KBe4As3 (P4/mmm, No. 123) was studied in BEEF-vdW, where its theoretical minimum vertical band gap equals 0.961 eV.
Within r²SCAN, HfTi4N5 (I4/mmm) is found to have an electronic DOS in a window of about ±0.2 eV centered on the Fermi energy of 0.412 states/eV per atom.
Nb5Al3C (P63/mcm, No. 193) was studied in r²SCAN, where its density ρ equals 6.563 g/cm3, its average nearest-neighbor distance equals 2.492 angstrom, its lattice parameter a equals 7.832 angstrom, its cell parameter along the c axis equals 5.310 angstrom and its first-shell ⟨d⟩ at the Nb site equals 2.576 angstrom.
Sr2PtAuGa12 (I4/mmm, No. 139) was studied in r²SCAN, where its ΔHf equals -0.48 eV per atom.
NbRu4Al (F-43m, No. 216) was studied in PET-OMat-S (machine-learned potential), where its K0 equals 231 GPa.
Within HSE06, Ca2Sc2O5 (C2/m) is found to have a theoretical minimum vertical band gap of 5.251 eV.
Ca4Mn3Zn (Pmm2, No. 25) was studied in LDA, where its total magnetic moment per atom equals 1.38 μB per atom.
Within r²SCAN, Mg6PbO8 (Fm-3m) is found to have a V/N of 10.6 Å³ per atom.
Within rVV10, C7H8N4S (P21, No. 4) (external pressure of 2 GPa) is found to have an electron effective mass m* of 5.46 m0.
LaHfSbO6 (P312, No. 149) was studied in LAK, where its onset of the high-absorption region (α ≥ 10/μm) equals 5.157 eV, its 589 nm reflectivity equals 10.40 %, its RI at 589 nm equals 1.952, its 589 nm extinction coefficient equals 0.000, its RI at 193 nm equals 2.337 and its 193 nm extinction coefficient equals 0.481.
Within r²SCAN, Sc2Al (P63/mmc, No. 194) is found to have a lattice parameter a of 4.891 angstrom, a cell parameter along the c axis of 6.168 angstrom, a density ρ of 3.038 g/cm3, an average nearest-neighbor distance of 2.911 angstrom, a shortest Al–X distance (X in the first shell) of 2.824 angstrom and a first-shell Al bond distance (max.) of 3.218 angstrom. Experiment gives Sc2Al (P63/mmc) a = 4.888, c = 6.166 Å (Ni2In type, powder, X-ray diffraction).
L12 FePd3 (Pm-3m) (at 5 GPa) was studied in HSE06, where its electronic DOS in a window of about ±0.2 eV centered on the Fermi energy equals 0.319 states/eV per atom, its spin polarization near the Fermi level equals -51.53 % and its highest spin moment of any atom equals 3.829 μB. Experimentally, FePd3 (ordered AuCu3 type, Pm-3m) at ambient pressure has an ordered moment of 2.73 μB (for Fe).
Within HISS, ordered Hf1.5Zr1.5TaN (Fmmm, No. 69) is found to have a V/N of 17.8 Å³ per atom.
RuPd3Ir2Si3 (Imm2, No. 44) was studied in PBEsol, where its electronic DOS in a window of about ±0.4 eV centered on the Fermi energy equals 0.679 states/eV per atom and its total energy with respect to the Amm2-ordered phase equals 0.946 meV/atom.
Within r²SCAN, Sr2Cu3O5 (Immm, No. 71) (+1.5% shear, axes [010] and [001]) is found to have an average nearest-neighbor distance of 2.077 angstrom, a shortest O–X distance (X in the first shell) of 1.921 angstrom and a first-shell O bond distance (max.) of 2.134 angstrom.
Nb2PdTe4 (C2/m, No. 12) was studied in LDA, where its ΔHf equals -0.41 eV per atom.
Hf8Ru3Ni (P4/mmm, No. 123) was studied in PBEsol, where its ΔHf equals -0.41 eV per atom.
Ba2ZrGeO6 (P4/mmm, No. 123) (P4/mmm-ordered, unlike-pair fraction 33%) was studied in rigid-ion Morse (force field), where its V/N equals 13.5 Å³ per atom.
Sr4Ga3Si (Pmm2, No. 25) was studied in PBEsol, where its ΔHf equals -0.43 eV per atom.
Co3Ga2In2 (R-3m) (+0.75% biaxial strain in the (10-10) plane) was studied in PBEsol, where its electronic DOS in a window of about ±0.2 eV centered on the Fermi energy equals 0.858 states/eV per atom, its E(ε) − E(0) equals 1.090 meV/atom and its mean biaxial stress (tension positive) equals 1.700 GPa.
Sc2In2N3F3 (C2, No. 5) was studied in PBEsol, where its V/N equals 13.5 Å³ per atom.
C16H12N8Te2 (P-1) was studied in SCAN0, where its theoretical minimum vertical band gap equals 3.659 eV.
C12H4I4Se2S4 (P-1) was studied in r²SCAN+D3(BJ), where its density ρ equals 3.402 g/cm3, its average nearest-neighbor distance equals 1.496 angstrom, its lattice parameter a equals 7.426 angstrom, its b-axis length equals 8.375 angstrom, its cell parameter along the c axis equals 8.898 angstrom and its first-shell ⟨d⟩ at the Se site equals 1.880 angstrom.
Within PBEsol, Ti6C5Se (C2/m, No. 12) is found to have a V/N of 11.0 Å³ per atom.